Relaxed structures from a DFT study of Ag on Mo's site in MoS2 (P63/mmc)

They can include metastable forms and reference structures, such as a clean host or a free molecule. Learned potentials proposed many of the starting structures, and made any amorphous part.

A periodic cell (1 Ag, 17 Mo and 36 S atoms, net moment 1 μB), relaxed in DD-RSH-CAM with forces of up to 0.12 eV/Å left:
54
Lattice="9.5196 0 0 4.7598 8.2442 0 0 0 12.4361" pbc="T T T"
S 1.852 0.749 1.451
S 7.839 0.925 1.548
S 7.969 6.391 1.54
S 4.792 0.906 1.563
S 3.108 3.649 1.596
S 6.29 3.701 1.574
S 9.48 3.795 1.552
S 11.102 6.423 1.565
S 4.75 6.453 1.587
Ag 9.686 1.582 3.077
Mo 3.207 1.771 3.105
Mo 6.287 1.882 3.108
Mo 4.707 4.602 3.107
Mo 7.857 4.626 3.117
Mo 11.019 4.625 3.116
Mo 6.449 7.283 3.098
Mo 9.533 7.318 3.108
Mo 12.635 7.351 3.101
S 7.858 0.939 4.645
S 3.113 3.646 4.623
S 6.285 3.7 4.649
S 4.75 6.46 4.617
S 1.832 0.761 4.738
S 4.788 0.906 4.65
S 9.481 3.818 4.691
S 7.961 6.404 4.676
S 11.108 6.434 4.651
S 3.173 1.837 7.791
S 6.344 1.839 7.79
S 9.52 1.837 7.789
S 4.754 4.587 7.789
S 7.929 4.585 7.79
S 11.103 4.586 7.788
S 6.343 7.331 7.793
S 9.519 7.334 7.79
S 12.689 7.336 7.789
Mo 1.589 0.924 9.324
Mo 4.763 0.925 9.324
Mo 7.936 0.926 9.323
Mo 3.173 3.674 9.323
Mo 6.346 3.674 9.323
Mo 9.521 3.673 9.322
Mo 4.759 6.421 9.324
Mo 7.935 6.419 9.323
Mo 11.108 6.42 9.323
S 3.173 1.838 10.857
S 6.345 1.838 10.857
S 9.519 1.838 10.858
S 4.754 4.586 10.857
S 7.93 4.584 10.855
S 11.103 4.585 10.858
S 6.344 7.33 10.855
S 9.519 7.332 10.857
S 12.688 7.335 10.858

A periodic cell (1 Ag, 17 Mo and 36 S atoms, net moment 5 μB), relaxed in DD-RSH-CAM:
54
Lattice="9.5196 0 0 4.7598 8.2442 0 0 0 12.4361" pbc="T T T"
S 1.7 0.839 1.525
S 7.835 0.86 1.531
S 9.51 3.81 1.519
S 7.951 6.427 1.542
S 4.763 0.902 1.554
S 3.165 3.66 1.585
S 6.35 3.664 1.583
S 4.761 6.418 1.584
S 11.094 6.427 1.551
Mo 3.216 1.807 3.107
Mo 6.299 1.815 3.106
Ag 9.541 1.851 3.105
Mo 4.756 4.578 3.106
Mo 7.92 4.645 3.104
Mo 11.106 4.634 3.104
Mo 6.395 7.285 3.107
Mo 9.519 7.328 3.106
Mo 12.653 7.294 3.106
S 3.164 3.661 4.627
S 6.352 3.664 4.627
S 4.76 6.417 4.628
S 1.702 0.838 4.691
S 4.764 0.9 4.658
S 7.835 0.859 4.681
S 9.51 3.807 4.687
S 7.952 6.424 4.669
S 11.094 6.425 4.659
S 3.174 1.832 7.79
S 6.346 1.832 7.79
S 9.52 1.832 7.789
S 4.76 4.58 7.789
S 7.933 4.58 7.791
S 11.107 4.58 7.79
S 6.346 7.328 7.791
S 9.52 7.329 7.791
S 12.693 7.329 7.79
Mo 1.59 0.92 9.324
Mo 4.764 0.92 9.324
Mo 7.938 0.92 9.323
Mo 3.178 3.668 9.323
Mo 6.35 3.668 9.324
Mo 9.524 3.667 9.323
Mo 4.763 6.415 9.323
Mo 7.937 6.416 9.323
Mo 11.111 6.416 9.323
S 3.174 1.832 10.857
S 6.347 1.832 10.857
S 9.52 1.832 10.858
S 4.76 4.58 10.858
S 7.933 4.58 10.856
S 11.107 4.581 10.856
S 6.346 7.328 10.856
S 9.52 7.328 10.856
S 12.693 7.328 10.857

A periodic cell (18 Mo and 36 S atoms), relaxed in HSE06:
54
Lattice="9.5196 0 0 4.7598 8.2442 0 0 0 12.4361" pbc="T T T"
S 1.577 0.91 1.575
S 4.751 0.911 1.575
S 7.926 0.91 1.575
S 3.162 3.658 1.573
S 6.338 3.657 1.573
S 9.511 3.658 1.575
S 4.751 6.405 1.574
S 7.924 6.407 1.577
S 11.098 6.407 1.575
Mo 3.159 1.823 3.108
Mo 6.335 1.822 3.108
Mo 9.508 1.822 3.109
Mo 4.747 4.569 3.109
Mo 7.92 4.569 3.109
Mo 11.093 4.571 3.109
Mo 6.333 7.318 3.108
Mo 9.507 7.319 3.109
Mo 12.681 7.319 3.109
S 1.578 0.909 4.642
S 4.751 0.91 4.642
S 7.926 0.91 4.642
S 3.163 3.657 4.645
S 6.339 3.656 4.644
S 9.511 3.658 4.642
S 4.751 6.405 4.643
S 7.925 6.407 4.641
S 11.098 6.407 4.642
S 3.178 1.832 7.796
S 6.352 1.833 7.794
S 9.524 1.834 7.796
S 4.765 4.582 7.793
S 7.936 4.583 7.794
S 11.11 4.583 7.796
S 6.351 7.327 7.794
S 9.526 7.332 7.796
S 12.698 7.332 7.794
Mo 1.593 0.918 9.328
Mo 4.768 0.923 9.328
Mo 7.94 0.921 9.328
Mo 3.184 3.67 9.328
Mo 6.355 3.67 9.328
Mo 9.525 3.67 9.328
Mo 4.769 6.417 9.328
Mo 7.942 6.418 9.328
Mo 11.117 6.416 9.328
S 3.178 1.832 10.861
S 6.352 1.832 10.863
S 9.525 1.833 10.861
S 4.765 4.581 10.864
S 7.936 4.583 10.863
S 11.111 4.583 10.861
S 6.352 7.327 10.863
S 9.527 7.331 10.861
S 12.698 7.331 10.862
